SiO2 in Cmc21
functional: r²SCAN
atomic volume: 17.0 Å³/atom
experiment: volume = 16.90 Å³/atom (150 K, diffraction)